Calculated properties

At the SevenNet-l3i5 (machine-learned potential) level, CdKRbCsF₅ (space group #44) shows an incompressibility of 30 GPa.
At the PET-MAD-S 1.6 (machine-learned potential) level, Ag₆Rh₂ScMg₇ (space group #107) shows an incompressibility of 78 GPa.
According to PBEsol, Ge₄C (space group #12) has an incompressibility of 92 GPa.
At the PBEsol level, Sn₃IrLa (space group #107) shows an incompressibility of 89 GPa.
At the PET-OMat-S (machine-learned potential) level, ordered Ba₀.₇₅Ca₀.₂₅ZnSn (space group #12) shows an incompressibility of 34 GPa.
According to rVV10, Te₂AsPS (space group #12) has an incompressibility of 38 GPa.
According to PET-OMAD-S (machine-learned potential), Pb₃SSe₂ (space group #11) has an incompressibility of 49 GPa.
According to r²SCAN, Y₄SiPTe₂ (space group #10) has an incompressibility of 71 GPa.
According to PET-OMat-S (machine-learned potential), ordered Cd₀.₅Hg₀.₅Te₀.₁₂₅S₀.₈₇₅ (space group #1) has an incompressibility of 48 GPa.
At the PBEsol level, Pb₃Al₂La₂Ge (space group #156) shows an incompressibility of 52 GPa.
According to MACE-MPA-0 (machine-learned potential), ordered LaAl₀.₅Ga₀.₅O₃ (space group #14) has an incompressibility of 172 GPa.
At the MACE-MPA-0 (machine-learned potential) level, Ga₃MnLa₃Ge₂ (space group #189) (remark: not the ground state) shows an incompressibility of 52 GPa.
At the SevenNet-0 (machine-learned potential) level, AlCuCoIr (space group #216) shows an incompressibility of 203 GPa.
At the PET-OMat-S (machine-learned potential) level, InTa₄C₃ (space group #194) shows an incompressibility of 221 GPa.
At the PBEsol level, V2CGe (space group R3m) shows an incompressibility of 203 GPa. As measured, V2CGe (MAX phase, P63/mmc) has a bulk modulus of 165 GPa.
At the EAM (force field) level, Au₃AgTa₈ (space group #1) (remark: doubtful: it relaxed to a cell whose proportions differ from the given one's by over 8%) shows an incompressibility of 161 GPa.
At the PET-OMAD-S (machine-learned potential) level, InNbZr₂ (space group #123) shows an incompressibility of 102 GPa.
At the PET-MAD-S 1.6+D3(BJ) (machine-learned potential) level, Sb₂SeTe₂ (space group #11) shows an incompressibility of 28 GPa. When Sb2SeTe2 (R-3m) is measured, the bulk modulus is 44 GPa (powder, high-pressure X-ray diffraction).
At the SevenNet-l3i5 (machine-learned potential) level, Cu₄AgNi₃ (space group #25) shows an incompressibility of 141 GPa.
According to SevenNet-l3i5+D3(BJ) (machine-learned potential), La₃Cu₄SbO₄S₂Se₂ (space group #107) has an incompressibility of 86 GPa.
At the PBEsol level, W₂B₃ (space group #44) shows an incompressibility of 343 GPa.
According to r²SCAN, ordered CaPdAl₂Si₀.₅Ge₀.₅ (space group #38) has an incompressibility of 89 GPa.
At the PBEsol level, Pt₈Co (space group #139) shows an incompressibility of 279 GPa.
At the r²SCAN level, Ni₄Fe₂AlMgC₂ (space group #139) (remark: doubtful: a missing or small moment may come from starting with too little spin, or none) shows an incompressibility of 218 GPa.